First-principles data

When Al₂In₃P₄Sb (R3m) is calculated with r2SCAN+SOC, the average volume per atom is 25 A^3/atom.
When Ba₂CaZn₃O₃S₃ (R3) (-4.5% biaxial strain in the (0001) plane) is calculated with MACE-MPA-0 (machine-learned potential), the average volume per atom is 19 A^3/atom.
When tetragonal BaO₂ (I4/mmm) (+0.75% uniaxial strain along [110]) is calculated with CHGNet 0.3.0 (machine-learned potential), the average volume per atom is 17 A^3/atom. Experiment gives unstrained BaO2 (I4/mmm) a volume of 16.33 Å³/atom (diffraction).
When CuO (P4₂/mmc) (+1.5% biaxial strain in the (100) plane) is calculated with PBEsol, the average volume per atom is 11 A^3/atom. Experiment gives unstrained CuO (C2/c) a volume of 10.11 Å³/atom (diffraction).
When Be₃Zn₂S₃Se₂ (R3m) is calculated with PET-OMat-S (machine-learned potential), the average volume per atom is 18 A^3/atom.
When SrO₂ (Immm) is calculated with mBEEF, the average volume per atom is 16 A^3/atom. In the lab, SrO2 (I4/mmm) shows a volume of 13.76 Å³/atom (diffraction).
We ran r2SCAN+D3(BJ) on PtNiTe₄ (P2/m) and found that its average volume per atom is 24 A^3/atom.
We ran MS1 on In₂Al₂PSbAs₂ (Pm) and found that its average volume per atom is 27 A^3/atom.
We ran PET-OMat-S (machine-learned potential) on alpha-Sn (Fd3̄m) (+0.5% biaxial strain in the (110) plane) and found that its average volume per atom is 37 A^3/atom. In experiments on unstrained Sn (Fd-3m), the volume is 34.19 Å³/atom (diffraction).
When Y4Te3Se3S (C2) is calculated with PBEsol, the average volume per atom is 28 A^3/atom.
When V₃WSi₂ (Fmm2) is calculated with HSE12s, the average volume per atom is 13 A^3/atom.
We ran LDA on AlBN₂ (Cm) (+0.5% biaxial strain in the (010) plane) and found that its average volume per atom is 9 A^3/atom.
We ran optB86b-vdW on Pt (+1.5% biaxial strain in the (111) plane) and found that its average volume per atom is 16 A^3/atom. In experiments on unstrained Pt (Fm-3m), the volume is 15.09 Å³/atom (diffraction).
We ran LDA on InAlO₃ (R3̄) and found that its average volume per atom is 10 A^3/atom.
We ran r2SCAN+rVV10 on L12-ordered CoPt₃ and found that its average volume per atom is 14 A^3/atom. In experiments on it, the volume is 14.06 Å³/atom (diffraction).
We ran r2SCAN on MgCdPt₂In₂ (P4̄m2) and found that its average volume per atom is 21 A^3/atom.